Simulation summary

S₅Se₅Sn₂Ti₃ (No. 156) by SOGGA → density of states within about 0.4 eV of the Fermi level 0.297 states/eV per atom
Al₉Nb₂Ti (No. 69) by r2SCAN+SOC → density of states within about 0.4 eV of the Fermi level 0.266 states/eV per atom
SnHf2SiO8 (C2/m) by PET-OMat-S (machine-learned potential) → volume 11.4 Å³/atom
CHfTi₂ (No. 65) by DFT-PBEsol → transverse speed of sound in a polycrystal 3.034 km/s, elastic Debye temperature 406.4 K
AlAuNi₂ (No. 123) by DFT (r2SCAN) → computed band gap 0.00 eV
Co₅Cu₄La₂Ni (No. 65) by WC → density of states within about 0.4 eV of the Fermi level 1.003 states/eV per atom, spin polarisation near the Fermi level -57.53 %, largest spin moment on one atom 1.340 μB
Al₂MgSe₄ (No. 121) by DFT (r2SCAN) → mean electron mass 0.22 m_e
BaSrTe2 (R-3m) by PET-MAD-S 1.6 (machine-learned potential) → volume 40.5 Å³/atom
wurtzite GaN (P63mc), +4.5% shear strain between [0001] and [1-100] by hybrid DFT (HSE06) → computed band gap 3.07 eV; vs lab value: unstrained GaN (hexagonal, P63mc): band gap 3.44 eV (298 K)
InSbGeTe4 (R3m) by LAK (remark: doubtful: it includes the strain energy of another functional's geometry) → energy of formation -0.08 eV/atom
ordered Zn₀.₂Cd₀.₈S₀.₄Se₀.₆ (No. 160), +2% biaxial strain in the (0001) plane, other dimensions held by Stillinger-Weber (force field) → energy relative to the unstrained cell 9.294 meV/atom, mean in-plane stress, positive in tension 2.834 GPa
ordered Sn₀.₄Ge₀.₆S₀.₄Se₀.₆ (No. 160) by DFT (r2SCAN) (remark: doubtful: the gap is so narrow that the bands may be crossed or inverted) → computed band gap 0.10 eV
Zr2CoNi (P21/m), at 12 GPa by DFT (r2SCAN) → density of states within about 0.2 eV of the Fermi level 0.742 states/eV per atom
Ag₂GaSScSe₃ (No. 1) by DFT (LDA) → computed smallest direct gap 1.463 eV
Al₂Ni₃PdZr₂ (No. 156) by DFT-PBEsol → elastic constant C33 250.3 GPa, elastic constant C44 56.83 GPa, Poisson's ratio (Hill average) 0.334, longitudinal speed of sound in a polycrystal 5.789 km/s, transverse speed of sound in a polycrystal 2.892 km/s, elastic Debye temperature 392.5 K
alpha-quartz O₂Si (No. 154) by DFT (LDA) → volume 12.2 Å³/atom; vs lab value: volume 12.55 Å³/atom (diffraction)